First-principles data

Formula; Symmetry; Case; experimental value; Method; Computed band gap Eg [eV]
GeSi5N8; F-43m; -; -; PBE+rVV10L; 3.43
Ga3AsSb2; No. 44; +5.4% shear strain between [010] and [001]; -; PBE0; 1.15
wurtzite SiC; -; -2% biaxial strain in the (11-20) plane; unstrained SiC (2H, P63mc): band gap 3.2 eV; HSE06@PBE; 3.17
In4PAs2Sb; R3m; -; -; HSEsol; 0.00
TiPdSi4; No. 22; at 20 GPa; -; rev-vdW-DF2; 0.00
VCr2N3; No. 155; -; -; GGA-PBE; 0.00
Si7C; No. 215; +1.6% biaxial strain in the (111) plane, other dimensions held; -; GGA-PBEsol; 0.00
NbMoSe3Te; P3m1; +1.6% biaxial strain in the (0001) plane, other dimensions held; -; LDA; 0.00
monoclinic NaOH; P21/m; +1.5% biaxial strain in the (010) plane; -; GW (G0W0@PBE); 5.79
Mg3ZnO4; Cmmm; -; -; GGA-PBEsol; 3.11
Mg3InGaO6; R3m; -4.5% uniaxial strain along [0001], other dimensions held; -; GGA-PBEsol; 2.03
SrGeCl4; No. 129; on the lattice of BaGeCl4; -; HSE06@PBE; 4.09
cubic BaTiO3; No. 221; -2% uniaxial strain along [001]; unstrained BaTiO3 (Pm-3m): band gap 3.41 eV (thermal gap from high-temperature equilibrium conductivity (above 600 C), conductivity minimum vs PO2); GW (G0W0@PBE); 3.07
GeBi2Se2Te2; Imm2; -; -; r²SCAN; 0.20
WMoTe4; No. 187; +2% biaxial strain in the (0001) plane; -; HSE06@PBE; 1.00
Ti2Te3; No. 163; on the lattice of Cr2Te3; -; r²SCAN; 0.00
HfSSe; No. 156; -; -; GW (G0W0@PBE); 1.29
Cr2AlNbTe6; No. 146; -; -; GGA-PBEsol; 0.00
Sn5S2SeTe2; No. 107; -; -; r2SCAN+SOC; 0.16
zinc-blende AlP; -; +1.6% biaxial strain in the (111) plane, other dimensions held; unstrained AlP (F-43m): band gap 2.45 eV (300 K, indirect); GGA-PBEsol; 1.43
Zr4Al2CN; No. 164; -; -; SCAN; 0.00
MgZnSn2O6; No. 146; +2% biaxial strain in the (11-20) plane; -; HSE06@PBE; 3.37
Ti3V2N5; No. 166; -; -; AM05; 0.00
cubic SrF2; Fm-3m; at 6 GPa; -; HSE; 9.28
Sn4SSe2Te; No. 6; -; -; GGA-PBEsol; 0.47
cubic perovskite PbSnO3; Pm-3m; -; PbSnO3 (Fd-3m): band gap 2.8 eV (powder, UV-vis diffuse reflectance); GW (G0W0@PBEsol); 2.14
NbMoC2; No. 123; -; -; LDA; 0.00
cubic LaAlO3; No. 221; +1.6% uniaxial strain along [111]; unstrained LaAlO3 (perovskite, R-3c): band gap 5.6 eV; PW91; 3.46
MoSSe; -; two-dimensional crystal; -; r²SCAN; 1.59
Sc3InN4; No. 123; -; -; GW (G0W0@PBE); 1.21
Al2SeS; P-6m2; P-6m2 order with 0% unlike pairs; -; rSCAN; 1.60
Ga2TeSe; No. 160; -3.6% biaxial strain in the (0001) plane; GaTe0.5Se0.5 (alloy, monoclinic, C2/m): band gap 1.8 eV (nanostructure, photoluminescence); HSE06@PBE; 1.24